Calculated properties

Na₂CaHfTe₄ (#10) (at 6 gigapascals) was studied in DFT (PBEsol) (remark: without LO-TO splitting), where its ω_max(Γ) equals 245 cm-1.
Within PET-MAD-S 1.6 (machine-learned potential), 2H-silicon (+3% [11̄00]/[0001] shear strain) (remark: without LO-TO splitting) is found to have an ω_max(Γ) of 509 cm-1. In the lab, unstrained Si (4-layer polytype, P63/mmc) shows a highest zone-centre phonon of 516 cm⁻¹ (powder, Raman at room temperature).
Within DFT (PBEsol), MnRu₂Bi (#225) (constrained to the MnRu₂Sb lattice) (remark: without LO-TO splitting) is found to have an ω_max(Γ) of 233 cm-1.
Within SevenNet-l3i5 (machine-learned potential), PdAuIn₂ (#123) (remark: doubtful: it relaxed to a cell whose proportions differ from the given one's by over 8%; without LO-TO splitting) is found to have an ω_max(Γ) of 125 cm-1.
Within DFT (PBEsol), Ti3Ru (Immm) (remark: without LO-TO splitting) is found to have an ω_max(Γ) of 290 cm-1.
Within PET-MAD-S 1.6 (machine-learned potential), ordered Ta₅Mo₀.₅W₀.₅ (#12) (remark: without LO-TO splitting) is found to have an ω_max(Γ) of 184 cm-1.
RbKZrF₆ (#149) was studied in DFT (PBEsol) (remark: without LO-TO splitting), where its ω_max(Γ) equals 559 cm-1.
Within PET-OMat-S (machine-learned potential), ordered Mo₀.₅W₀.₅Ge₂ (#65) (at 3 gigapascals) (remark: without LO-TO splitting) is found to have an ω_max(Γ) of 256 cm-1.
Ca₂Se₃ (#109) was studied in PET-OMat-S (machine-learned potential) (remark: without LO-TO splitting), where its ω_max(Γ) equals 209 cm-1.
NaLaAuSb (#216) was studied in DFT (PBEsol) (remark: without LO-TO splitting), where its ω_max(Γ) equals 167 cm-1.
Y₂LuAlO₆ (#148) (under biaxial strain of -2% in the (101̄0) plane) was studied in DFT (PBEsol) (remark: without LO-TO splitting), where its ω_max(Γ) equals 708 cm-1.
Within DFT (PBEsol), Ca2SbI (R-3m) (remark: without LO-TO splitting) is found to have an ω_max(Γ) of 205 cm-1.